First-principles data

According to DFT (PBEsol), layered LiCoO2 (space group R-3m) has a calculated electronic band gap of 1.0 eV.

According to HSEsol, HfZrO4 (space group Pmmn) has a calculated electronic band gap of 5.8 eV.

According to HSE06@PBE, Mg2Zn2SSe3 (space group Pm) (on the lattice of Cd2Zn2SSe3) has a calculated electronic band gap of 2.6 eV.

At the mBJ level, normal spinel MgGa2O4 shows a calculated electronic band gap of 5.5 eV.

At the PBE0 level, In2AlSb2As (space group No. 156) (+1.2% biaxial strain in the (0001) plane) shows a calculated electronic band gap of 0.0 eV.

Measurements on unstrained Cu2CdSnSe4 (I-42m) find a band gap of 0.89 eV. At the PW91 level, stannite Cu2CdSnSe4 (space group I-42m) (+1% biaxial strain in the (001) plane) shows a calculated electronic band gap of 0.0 eV.

At the r2SCAN+rVV10 level, MoAsBr (space group No. 160) shows a calculated electronic band gap of 0.6 eV.

In experiments on CuInSe2 (I-42d), the band gap is 1.02 eV (chalcopyrite, approximate). According to hybrid DFT (HSE06), chalcopyrite CuInSe2 (space group No. 122) has a calculated electronic band gap of 0.6 eV.

According to PBE0, CsRbMnF6 (space group No. 216) has a calculated electronic band gap of 6.3 eV.

When C (Fd-3m) is measured, the band gap is 5.4 eV (diamond, 0 K). According to GLLB-SC, C (space group Fd-3m) has a calculated electronic band gap of 5.3 eV.

At the HSE06@PBE level, Y3Si6N11 (space group P4bm) (at 1.5 GPa) shows a calculated electronic band gap of 4.4 eV.

According to hybrid DFT (HSE06), HfSiSe (space group No. 129) (on the lattice of HfSiTe) has a calculated electronic band gap of 0.0 eV.

At the DFT (PBE) level, ZrTi3Mo4Si8 (space group No. 5) (-0.75% uniaxial strain along [100]) shows a calculated electronic band gap of 0.0 eV.

According to MS2, Ni2AlGe (space group No. 225) has a calculated electronic band gap of 0.0 eV.

When unstrained ZnO (zinc blende, F-43m) is measured, the band gap is 3.27 eV. According to HSE06@PBE, ZnO (space group No. 216) (-1% biaxial strain in the (111) plane) has a calculated electronic band gap of 2.4 eV.

According to DFT (PBEsol), Cd2ZnTe3 (space group No. 156) (-2.4% biaxial strain in the (0001) plane) has a calculated electronic band gap of 0.6 eV.

According to PBEsol0, MgZnSSe (space group No. 156) (-0.8% uniaxial strain along [0001]) has a calculated electronic band gap of 3.7 eV.

When unstrained CdSnP2 (chalcopyrite, I-42d) is measured, the band gap is 1.17 eV (direct, lowest interband transition A). According to HSEsol, CdSnP2 (space group No. 122) (on the lattice of ZnSnP2) has a calculated electronic band gap of 1.8 eV.

According to DFT (PBE), Bi3SbPO4Cl (space group No. 8) (+2.4% biaxial strain in the (001) plane, other dimensions held) has a calculated electronic band gap of 1.1 eV.

According to DFT (r2SCAN), AuBi3 (space group Pm-3m) has a calculated electronic band gap of 0.0 eV.

At the PBEsol+D3(BJ) level, BiSbSeTe2 (space group C2/m) (remark: doubtful: the gap is so narrow that the bands may be crossed or inverted) shows a calculated electronic band gap of 0.1 eV.

According to PBE0, La2ScInO6 (space group P21/c) (+1.12% shear strain between [010] and [001]) has a calculated electronic band gap of 5.8 eV.

When SiC (R3m) is measured, the band gap is 3.0 eV (15R, indirect). According to hybrid DFT (HSE06), 15R-SiC (space group No. 160) has a calculated electronic band gap of 2.9 eV.

According to HSE06@PBE, Cs2NaLaCl6 (space group P4/mmm) (at 2 GPa) has a calculated electronic band gap of 5.3 eV.